DFT results

1. L10 FePt (space group P4/mmm): DFT (PBEsol) magnetization M 1.6 Bohr magnetons per atom [measured: net moment 1.7 μB/atom]
2. Ga8P4As3Sb (space group P3m1, #156), +1% uniaxial strain along [11-20]: PET-OMAD-S (machine-learned potential) E_strained − E_unstrained 0.633 meV atom⁻¹, longitudinal stress in uniaxial tension (+) or compression (−) 0.920 GPa
3. PdO2F (space group C2221, #20): PET-OMat-S (machine-learned potential) average volume per atom 12 Å³/atom
4. HfCoNiSi2 (space group Cccm, #66), +2.4% biaxial strain in the (001) plane: r2SCAN meta-GGA calculated electronic band gap 0.0 eV
5. CH3Cl3Sn (space group Pnma), at 2 GPa: r²SCAN+D3(BJ) average volume per atom 17 Å³/atom [measured: CH3Cl3Sn (Pnma) at ambient pressure: volume 20.38 Å³/atom (293 K, diffraction)]
6. NbMo (space group Pm-3m, #221), -3% uniaxial strain along [110], other dimensions held: DFT (PBEsol) (remark: doubtful: differences from other cells or methods may come from unequal k-meshes, smearings or other settings; without LO-TO splitting) highest phonon wavenumber at q = 0 (without LO–TO splitting) 273 1/cm
7. BaFeRhO6 (space group P312, #149), at 1.5 GPa: DFT (PBEsol) (remark: doubtful) lattice parameter a 5.061 angstrom, lattice parameter c 5.484 angstrom, theoretical density 5.352 g/cm³, average nearest-neighbor distance ⟨dNN⟩ 1.925 angstrom, shortest O–neighbor distance in the first coordination shell 1.827 angstrom, maximum first-shell bond length around oxygen 1.924 angstrom
8. NiCuAg (space group Imma, #74), at 4.5 GPa: optB88-vdW DOS near EF (about ±0.2 eV) 0.688 states/eV per atom
9. SiTe (silicon monotelluride) (space group Cmc21, #36), +1.5% uniaxial strain along [001]: TASK directional harmonic mean hole mass ⟨1/mh*⟩⁻¹ 0.677 m₀
10. L12 Fe3Ge: PBEsol+DMFT largest lasting magnetic moment of any d shell in the paramagnetic regime 1.518 μ_B, instantaneous d-shell moment (maximum over sites) 2.182 μ_B, quasiparticle mass enhancement 1/Z 3.960
11. Sr2SiGeH12 (space group R-3m, #166), -1.2% biaxial strain in the (0001) plane: MACE-MPA-0+D3(BJ) (machine-learned potential) E_strained − E_unstrained 0.778 meV atom⁻¹, ⟨σ∥⟩ (tension positive) -1.053 GPa
12. Rb2NiF5 (space group P4/mmm), spins alternating (001) planes: HSE06 hybrid DFT maximum site-projected spin moment 0.873 μ_B
13. Mg2LaPt (space group Cmcm, #63): r2SCAN meta-GGA DOS near EF (about ±0.2 eV) 0.509 states/eV per atom
14. C10H8Br2Cl2P2Pt (space group P-1, #2): rVV10 calculated direct band gap 1.813 eV
15. RuF2I2 (space group Cmmm, #65): HSE06 hybrid DFT (remark: not the ground state) maximum site-projected spin moment 1.345 μ_B
16. GeSi6C (space group R3m, #160): MACE-MPA-0 (machine-learned potential) formation enthalpy 0.2 eV atom⁻¹